{"formula": "ordered CdBeS₁.₅Se₀.₅", "sg": "R3m", "case": "-1.5% [1-100] uniaxial strain", "xc": "r2SCAN meta-GGA", "unit cell dimension a [angstrom]": 3.782, "cell length c [angstrom]": 38.80, "crystal density [g/cm³]": 4.287, "average nearest-neighbour interatomic distance [angstrom]": 2.281, "shortest Se–X distance (X in the first shell) [angstrom]": 2.210, "longest center-to-vertex distance in the Se coordination polyhedron [angstrom]": 2.319}
{"formula": "famatinite Cu3SbS4", "sg": "I-42m", "xc": "r2SCAN+D3(BJ)+SOC", "near-Fermi-level density of states (DOS, window half-width ≈ 0.2 eV) [states/eV per atom]": 0.131}
{"formula": "copper gallium chloride CuGaCl₄", "sg": "I-4", "xc": "HSE06 hybrid DFT", "unit cell dimension a [angstrom]": 5.817, "cell length c [angstrom]": 10.04, "crystal density [g/cm³]": 2.688, "average nearest-neighbour interatomic distance [angstrom]": 2.223, "mean bond length at the Ga site for 4-fold coordination [angstrom]": 2.196}
{"formula": "indium aluminum nitride InAl₂N₃", "sg": "I-4m2", "case": "-3% [110] uniaxial strain", "xc": "DFT (PBEsol)", "lowest Γ-point phonon frequency excluding acoustic modes (imaginary reported as negative) [cm^-1]": 152.5, "lattice thermal conductivity (κ_xx + κ_yy + κ_zz)/3 at room temperature [W/(m K)]": 91.57, "lattice thermal conductivity perpendicular to the c axis at room temperature [W/(m K)]": 113.2, "directionally averaged lattice thermal conductivity at room temperature without isotope scattering [W/(m K)]": 92.17}
{"formula": "Pd8Al", "sg": "I4/mmm", "xc": "PET-MAD-S 1.6 (machine-learned potential)", "elastic stiffness coefficient c44 [GPa]": 70.79, "polycrystalline Poisson's ratio ν (Hill average)": 0.382, "longitudinal sound speed in the polycrystalline material [km/s]": 4.561, "S-wave velocity of the polycrystalline material [km/s]": 1.994, "Debye temperature derived from elastic moduli [K]": 273.7}
{"formula": "Zr3VC2N2", "sg": "R-3m", "xc": "HSE06 hybrid DFT", "remark": "not the ground state; doubtful", "near-Fermi-level density of states (DOS, window half-width ≈ 0.2 eV) [states/eV per atom]": 0.246}
{"formula": "WO2", "sg": "Fm-3m", "lab value": "WO2 (P21/c): volume 11.09 Å³/atom (diffraction)", "xc": "HSE06 hybrid DFT", "volume per atom [Å^3/atom]": 9.7}
{"formula": "beryllium zinc sulfide BeZn₃S₄", "sg": "P-43m", "xc": "DFT (PBEsol)", "harmonic mean of the directional hole effective masses [m_e]": 0.454, "G_VRH [GPa]": 40.12, "modulus of elasticity (Hill average) [GPa]": 103.8, "elastic stiffness coefficient c11 [GPa]": 117.8, "elastic stiffness coefficient c12 [GPa]": 66.60}
{"formula": "MnPd8", "sg": "I4/mmm", "xc": "MACE-MPA-0 (machine-learned potential)", "compression modulus [GPa]": 141}
{"formula": "ordered CuAlSe₀.₅S₁.₅", "sg": "C2", "xc": "B3PW91", "volume per atom [Å^3/atom]": 19.5}
{"formula": "copper aluminum telluride CuAlTe₂", "sg": "I-42d", "case": "at a pressure of 0.5 GPa", "lab value": "CuAlTe2 (I-42d) at ambient pressure: band gap 2.06 eV", "xc": "rVV10", "calculated E_g^dir [eV]": 0.855}
{"formula": "calcium lead sulfide Ca₃PbS₄", "sg": "P4/mmm", "case": "at a pressure of 6 GPa", "xc": "DFT (PBEsol)", "remark": "without LO-TO splitting", "highest phonon wavenumber at q = 0 (without LO–TO splitting) [cm^-1]": 296}
{"formula": "Si₂S₃O", "sg": "C2", "case": "+2% (010) biaxial strain", "xc": "PET-OMAD-S (machine-learned potential)", "lowest Γ-point phonon frequency excluding acoustic modes (imaginary reported as negative) [cm^-1]": 102.4}
{"formula": "Rh₂In₃ intermetallic", "sg": "P-3m1", "case": "at a pressure of 8 GPa", "xc": "HSE06 hybrid DFT", "calculated bandgap energy [eV]": 0.00}
{"formula": "ordered GeS₀.₂Se₀.₂Te₀.₆", "sg": "Cm", "xc": "DFT-LDA", "calculated E_g^dir [eV]": 0.642}
{"formula": "Cd2Si2PSbAs2", "sg": "C2", "case": "+1% uniaxial strain along [010]", "xc": "r2SCAN meta-GGA", "volume per atom [Å^3/atom]": 24.8}
{"formula": "Ta₄Nb₄MnFe intermetallic", "sg": "Cmmm", "xc": "vdW-DF-cx", "near-Fermi-level density of states (DOS, window half-width ≈ 0.2 eV) [states/eV per atom]": 0.786}
{"formula": "Ru2Si", "sg": "Fm-3m", "case": "at 12 GPa", "xc": "DFT (PBEsol)", "remark": "without LO-TO splitting", "highest phonon wavenumber at q = 0 (without LO–TO splitting) [cm^-1]": 437}
{"formula": "Ba₂MgS₂Cl₂", "sg": "I4/mmm", "xc": "r2SCAN meta-GGA", "unit cell dimension a [angstrom]": 4.949, "cell length c [angstrom]": 15.95, "crystal density [g/cm³]": 3.689, "average nearest-neighbour interatomic distance [angstrom]": 2.774}
{"formula": "Sc₂RuPd intermetallic", "sg": "P4/mmm", "case": "in the Sc₂RuNi lattice", "xc": "r2SCAN meta-GGA", "near-Fermi-level density of states (DOS, window half-width ≈ 0.2 eV) [states/eV per atom]": 0.278}
{"formula": "mercury zinc sulfide HgZn₂S₃", "sg": "C2", "xc": "r2SCAN meta-GGA", "CBM effective mass [m_e]": 0.20}
{"formula": "ordered In₀.₂₅Ga₀.₇₅P₀.₂₅As₀.₇₅", "sg": "Pmm2", "xc": "M08-HX", "calculated bandgap energy [eV]": 3.71}
{"formula": "FePdPt₂ intermetallic", "sg": "P4/mmm", "xc": "N12", "remark": "doubtful", "mean carrier speed at the Fermi energy [10⁵ m/s]": 2.659, "spin polarization near the Fermi level [%]": -51.59}
{"formula": "CaPd₂Sn intermetallic", "sg": "P4/mmm", "xc": "PET-OMat-S (machine-learned potential)", "elastic stiffness coefficient c44 [GPa]": 17.25, "polycrystalline Poisson's ratio ν (Hill average)": 0.360, "longitudinal sound speed in the polycrystalline material [km/s]": 3.825, "S-wave velocity of the polycrystalline material [km/s]": 1.788, "Debye temperature derived from elastic moduli [K]": 222.1}